Calculations on Tl2WO4 (thallium tungstate) (C2) with r2SCAN+rVV10 yield a volume of 19 A^3/atom.
Calculations on perovskite GdTiO3 with DFT-HSE06 yield a volume of 12 A^3/atom.
Calculations on Sr11YTi8O28 (Cm) with r2SCAN+rVV10 yield a volume of 13 A^3/atom.
Calculations on SrHfO3 (strontium hafnate) (Pnma) with DFT-r2SCAN yield a volume of 14 A^3/atom.
Calculations on Sc13S16 (R-3m) with DFT-r2SCAN yield a volume of 20 A^3/atom.
With DFT-r2SCAN, we obtain for Rb2NbO3 (C2/m) a volume of 22 A^3/atom.
With DFT-r2SCAN, we obtain for Ta8C6N3 (P-31m) a volume of 11 A^3/atom.
Calculations on vacancy-ordered double perovskite rubidium hexachlorozirconate with r2SCAN+rVV10 yield a volume of 28 A^3/atom. When it is measured, the volume is 29.29 Å³/atom (diffraction).
With DFT-r2SCAN, we obtain for BaSc2IrGe (P4/nmm) a volume of 27 A^3/atom.
With DFT-r2SCAN, we obtain for Hf2Tl2N (P-3m1) a volume of 19 A^3/atom.
Calculations on Ba7BiCu4Ir4O24 (Pc) with r2SCAN+U yield a volume of 13 A^3/atom.
With DFT-r2SCAN, we obtain for TiMoC2 (R3m) a volume of 10 A^3/atom.
Calculations on La6GeTe7 (P2_1) with r2SCAN+rVV10 yield a volume of 32 A^3/atom.
With r2SCAN+U, we obtain for Mg2MnGeO6 (R3) a volume of 10 A^3/atom.
Calculations on YbSiAs2 (I-42d) with DFT-r2SCAN yield a volume of 23 A^3/atom.
Calculations on Cu2MgSiTe4 (I-42m) with r2SCAN+rVV10 yield a volume of 27 A^3/atom.
With r2SCAN+rVV10, we obtain for AgAlSiTe4 (I-4) a volume of 31 A^3/atom.
With r2SCAN+rVV10, we obtain for Pd4Pt2Au3Bi (I4/mmm) a volume of 16 A^3/atom.
With DFT-HSE06, we obtain for ordered BiHf2.5Ti8.5O24 (P2) a volume of 11 A^3/atom.
With DFT-r2SCAN, we obtain for Ta3NbMn4Co8Sb8 (C2) a volume of 17 A^3/atom.
With DFT-r2SCAN, we obtain for BaAg2SiO4 (I222) a volume of 15 A^3/atom.
Calculations on Fe6AlGe (P4/mmm) with DFT-r2SCAN yield a volume of 12 A^3/atom.
With DFT-r2SCAN, we obtain for Zr4PdCuGe4P2S2 (P-4m2) a volume of 17 A^3/atom.
Calculations on NaPaSb2 (R-3m) with r2SCAN+rVV10 yield a volume of 31 A^3/atom.